Q: What does LAK give for orthorhombic Sc₄As₃S (No. 65) (remark: doubtful: it includes the strain energy of another functional's geometry)?
A: The energy of formation is -1.59 eV per atom.

Q: What does HSE06 give for orthorhombic NiGe (Pnma) (-3% biaxial strain in the (001) plane)?
A: The volume is 12.8 Å³ per atom.
Experiment gives unstrained NiGe (Pnma) a volume of 13.40 Å³/atom (diffraction).

Task: estimate the r2SCAN result for orthorhombic ordered Sn₀.₁Ge₀.₃Si₀.₆ (No. 44) (under biaxial strain of -3% in the (100) plane).
Answer: volume 21.2 Å³ per atom

Task: estimate the HSE06 result for monoclinic ordered GaP₀.₂Sb₀.₈ (No. 8) (remark: doubtful: it includes the strain energy of another functional's geometry).
Answer: energy of formation -0.27 eV per atom

Task: estimate the PBEsol result for orthorhombic La₂RuCuZn₄ (No. 38).
Answer: energy of formation -0.28 eV per atom

Q: What does r2SCAN give for hexagonal Cs₂Be₂PAs (No. 187)?
A: The lowest optical phonon at the zone centre (negative if imaginary) is 41.85 cm⁻¹, the mean lattice thermal conductivity at 300 K is 8.870 W/(m K), the lattice thermal conductivity across the c axis at 300 K is 12.05 W/(m K) and the mean lattice thermal conductivity at 300 K with a single isotope of each element is 8.870 W/(m K).

Task: estimate the SevenNet-0 (machine-learned potential) result for trigonal Cd₂Sn₂SSe₃ (No. 156) (remark: without LO-TO splitting).
Answer: top optical phonon 208 cm⁻¹

Task: estimate the HSE06 result for fcc Ir (Fm-3m) (-0.8% biaxial strain in the (111) plane).
Answer: theoretical band gap 0.00 eV
Experiment gives unstrained Ir (Fm-3m) a band gap of 0 eV (a metal, no gap).

Q: What does WC give for monoclinic CoPdNi₄ (No. 10)?
A: The net moment is 0.78 μB per atom.

Q: What does PBEsol give for rhombohedral ordered Ga₀.₅Al₀.₅N (No. 166) (under an applied pressure of 9 GPa)?
A: The theoretical band gap is 2.22 eV.

Task: estimate the PET-MAD-S 1.6+D3(BJ) (machine-learned potential) result for monoclinic Zn₂F₃I (No. 8).
Answer: lowest optical phonon at the zone centre (negative if imaginary) -28.31 cm⁻¹

Task: estimate the r2SCAN result for tetragonal AuCu (No. 141).
Answer: energy of formation -0.04 eV per atom
Experiment gives AuCu (P4/mmm) a formation enthalpy of -18 kJ/mol (320 K).

Task: estimate the PBEsol result for triclinic Lu₅TlWO₁₂ (No. 1) (remark: doubtful).
Answer: mean electron mass 0.84 electron masses

Q: What does r²SCAN+rVV10 give for GeSH2 (Cm) (remark: doubtful: it relaxed to a cell whose proportions differ from the given one's by over 8%)?
A: The lowest optical phonon at the zone centre (negative if imaginary) is 78.56 cm⁻¹.

Task: estimate the HSE06+D3(BJ) result for trigonal ZrNb₂Se₄Te₂ (No. 156).
Answer: volume 22.2 Å³ per atom

Task: estimate the PET-OMat-S (machine-learned potential) result for orthorhombic Nb₂MoIn₉ (No. 69).
Answer: bulk modulus 83 GPa

Q: What does HSE06+BSE give for Li2ClBr (P-4m2) (at 1 GPa)?
A: The binding energy of the lowest direct exciton is 0.802 eV, the energy of the lowest bright exciton is 5.621 eV and the refractive index at 589 nm with excitons is 1.831.

Task: estimate the TASK result for tetragonal B₅N₂P₂As (No. 119).
Answer: hole mass (harmonic mean over directions) 0.248 m_e

Q: What does MACE-MPA-0 (machine-learned potential) give for tetragonal Ti₄MoPd (No. 123) (remark: without LO-TO splitting)?
A: The top optical phonon is 273 cm⁻¹.

Task: estimate the HSE06 result for tetragonal BeAg₂GeS₄ (No. 82) ([110]–[001] shear strain: +2.25%).
Answer: theoretical smallest direct gap 2.695 eV

Task: estimate the PET-OMat-S (machine-learned potential) result for orthorhombic Mo₂RhAg (No. 47).
Answer: volume 15.6 Å³ per atom

Task: estimate the MS2 result for monoclinic BaAgSi₂P₃ (No. 11) (remark: doubtful: it includes the strain energy of another functional's geometry).
Answer: energy of formation -0.46 eV per atom

Task: estimate the EAM (force field) result for Ta4Mo (R-3m) (remark: without LO-TO splitting).
Answer: top optical phonon 186 cm⁻¹

Q: What does LDA give for Au6Bi3Te2Se (Cm)?
A: The volume is 23.5 Å³ per atom.

Q: What does HSEsol give for tetragonal MnCo₂In₃ (No. 123)?
A: The net moment is 1.20 μB per atom.

Task: estimate the GFN1-xTB (tight binding) result for rhombohedral tungsten disulphide (No. 166).
Answer: volume 16.5 Å³ per atom
Experiment gives WS2 (R3m) a volume of 17.74 Å³/atom (diffraction).

Task: estimate the PBEsol result for tetragonal B₂NP (No. 115) (biaxially strained by +2% in the (001) plane, cell otherwise fixed).
Answer: theoretical smallest direct gap 0.330 eV

Q: What does BLYP+D3(BJ) give for sphalerite (zinc(II) sulfide) ([110]–[001] shear strain: +4.5%)?
A: The static permittivity is 8.9.
As measured, unstrained ZnS (β, F-43m) has a static permittivity of 8.6 (300 K).

Q: What does LDA give for orthorhombic SrYAl₂ (No. 38)?
A: The energy of formation is -0.27 eV per atom.

Task: estimate the r2SCAN result for Y3AlC (Pm-3m).
Answer: longitudinal speed of sound in a polycrystal 6.375 km/s, transverse speed of sound in a polycrystal 4.005 km/s and elastic Debye temperature 459.3 K

Q: What does LDA give for trigonal Zr₃S₄Te₂ (No. 164) (under biaxial strain of -0.5% in the (0001) plane)?
A: The volume is 23.2 Å³ per atom.

Q: What does r2SCAN give for MnZnGa (P4/nmm)?
A: The density of states within about 0.2 eV of the Fermi level is 0.503 states/eV per atom, the spin polarisation near the Fermi level is -24.17 % and the largest spin moment on one atom is 3.294 μB.